Within r²SCAN+D3(BJ), TeF6 (space group Im-3m) (at 8 GPa) (remark: without LO-TO splitting) is found to have a highest-frequency Γ mode without LO–TO splitting of 775 1/cm. ZnSr2BaSi2O8 (space group P-3m1) (-2.25% (11-20) biaxial strain) was studied in r2SCAN, where its strain energy per atom equals 10.36 meV/atom and its mean in-plane normal stress in the tension-positive convention equals -5.857 GPa. As measured, unstrained CdTe (F-43m) has a volume of 34.01 Å³/atom (diffraction). Within MS2, zincblende cadmium telluride (uniaxial [110] strain of -1.6%) is found to have a V/N of 34 Å^3/atom. Within PBEsol, SnLaSbS6 (space group P312) is found to have an elastic constant C13 of 44.34 GPa, an elastic constant C33 of 76.51 GPa, an elastic constant C44 of 24.29 GPa, a Poisson's ratio (Voigt–Reuss–Hill average) of 0.363, an aggregate compressional wave velocity VP of 4.566 km s⁻¹ and an aggregate shear-wave velocity VS of 2.120 km s⁻¹. Ge5SSe3Te (space group R3m) (+1% biaxial strain in the (0001) plane) was studied in LDA, where its strain energy per atom equals 1.545 meV/atom and its mean in-plane normal stress in the tension-positive convention equals 1.106 GPa. Within AM05, PbAg2MgS4 (space group P-42m) is found to have a V/N of 25 Å^3/atom. ZrPSe (space group Immm) was studied in r2SCAN, where its V/N equals 19 Å^3/atom. Within HSE06, LaSbAs2O8 (space group I-4) is found to have a maximum zone-centre vibrational frequency of the computational cell of 832.4 1/cm. Experimentally, CdS (F-43m) has a volume of 24.81 Å³/atom (diffraction). rock-salt CdS (space group Fm-3m) was studied in PBEsol, where its V/N equals 20 Å^3/atom. Within MGGAC, InTlSr2Br5Cl (space group P1) is found to have a calculated bandgap of 4.1 eV. Cd2CsRbAs2 (space group P-3m1) was studied in HSE06, where its V/N equals 34 Å^3/atom. Rb2LiRhBr6 (space group P-3m1) was studied in r2SCAN (remark: without LO-TO splitting), where its highest-frequency Γ mode without LO–TO splitting equals 289 1/cm. Within PBEsol, CdMn2Ge (space group I4mm) is found to have a V/N of 15 Å^3/atom. ZnAgLaSb2 (space group P3m1) was studied in r2SCAN (remark: doubtful: the gap is so narrow that the bands may be inverted), where its electron effective mass m* equals 0.29 m_0. Within PBEsol, CsRbP2F8 (space group C2) (remark: doubtful) is found to have a hole effective mass (harmonic mean over directions) of 6.588 m_0. Cu3TaSe2Te2 (space group Cmm2) was studied in evGW0@r²SCAN, where its calculated smallest direct gap equals 2.444 eV.